Calculated properties

Task: estimate the BEEF-vdW, on RPBE's structures result for the (001) surface of epsilon-Cu3Sn in Pmmn.
Answer: adsorption energy ΔE_S calculated with the BEEF-vdW functional -0.98 eV

Task: estimate the r2SCAN meta-GGA result for CuCaSi2 in P21/m, #11.
Answer: formation energy -0.43 eV atom⁻¹

Task: estimate the r2SCAN meta-GGA result for the (10-10) surface of Zr5SiSb3 in P63/mcm.
Answer: E_vac − EF 4.14 eV

Task: estimate the r2SCAN+rVV10 result for chalcopyrite ZnSiAs2.
Answer: volume 21.2 A^3/atom

Task: estimate the r2SCAN meta-GGA result for Ga8CoHo2 in P4/mmm, #123.
Answer: formation energy -0.49 eV atom⁻¹

Task: estimate the DD-r2SCANH with spin-orbit coupling result for γ-Y2Si2O7.
Answer: calculated band-gap energy 8.45 eV

Task: estimate the r2SCAN meta-GGA result for Al7Ni5Y in Imm2, #44.
Answer: volume 13.8 A^3/atom

Q: What does r2SCAN+rVV10 give for LaCuGe2 in Cmcm?
A: The bulk modulus is 92 GPa.

Task: estimate the r2SCAN+rVV10 result for ordered ZnSe0.2S0.8 in I-4, #82.
Answer: volume 19.9 A^3/atom

Task: estimate the vdW-DF3-opt2 result for ZrS3 in P21/m.
Answer: volume 20.6 A^3/atom

Q: What does r2SCAN meta-GGA give for Ba2Cu2CoO2S2 in I4/mmm?
A: The elongation of the equilibrium morphology is 1, the ECS flatness is 1.17, the area-averaged γ of the equilibrium crystal shape (ECS) is 0.62 J m-2, the nanoparticle formation energy (size 5 nm) is -1.451 eV atom⁻¹ and the particle sphericity from the Wulff construction is 0.92.

Q: What does r2SCANh give for Mg16PoSe8S7 in I-42m, #121 (nonmagnetic calculation)?
A: The density is 3.01 g/cm³.

Q: What does r2SCAN meta-GGA give for MoVO3 in R3c, #161?
A: The volume is 10.6 A^3/atom.

Q: What does the study of a defect (r2SCAN, against HSE06's band edges) give for Ni substituting for Ga (NiGa) in ordered Ga0.25Al0.75N in Pm, #6?
A: The energy of formation of the defect with the Fermi energy at the gap centre, in the growth limit that favours it is 3.36 eV.

Q: What does r2SCAN meta-GGA give for HfTiPd6 in P63/mmc?
A: The bulk modulus is 196 GPa.

Q: What does r2SCAN meta-GGA give for InAg2Sr in Pnma, #62?
A: The net magnetization is 0.00 μB per atom.

As measured, ZrSb2 (Pnnm) has a volume of 24.13 Å³/atom (diffraction).
Task: estimate the r2SCAN meta-GGA result for ZrSb2 in Pnnm, #58.
Answer: volume 24.8 A^3/atom

Task: estimate the RPBE result for a (0001)-oriented InGe6Te8 surface in R-3, #148.
Answer: RPBE-calculated hydrogen adsorption energy ΔE_H* 0.14 eV, OH adsorption energy (RPBE) 0.38 eV and RPBE-calculated ΔE_ads(H) − ΔE_ads(OH) -0.24 eV

Task: estimate the r2SCAN meta-GGA result for Y4SiN3 in P63/mmc, #194.
Answer: volume 16.8 A^3/atom

Q: What does GW (G0W0@r2SCAN) give for NaK2BP2 in C2/m, #12 (start: r²SCAN)?
A: The calculated band-gap energy is 3.19 eV.

Q: What does r2SCAN meta-GGA give for a (103)-oriented Ga2BeS4 surface in I-4, #82?
A: The specific surface energy is 0.70 J m-2.

Task: estimate the r2SCAN meta-GGA result for Bi2Fe2Al2O9 in Pbam.
Answer: maximum atomic magnetic moment μ_max 3.87 Bohr magnetons, magnetization 0.00 T and energetic preference for ferromagnetism over the lowest-lying alternative ordering -36 meV per magnetic atom

Q: What does r2SCAN+rVV10 give for MgLa2BaO5 in I4/mcm, #140?
A: The density is 6.28 g/cm³, the E_compound − E_competing phases is 22 meV/atom and the E_coh is 6.34 eV atom⁻¹.

Task: estimate the r2SCAN+rVV10 result for a neutral Se-site vacancy (VSe) in Bi3SbSe6 in P21/m, #11.
Answer: change in net magnetic moment per vacancy 0.00 Bohr magnetons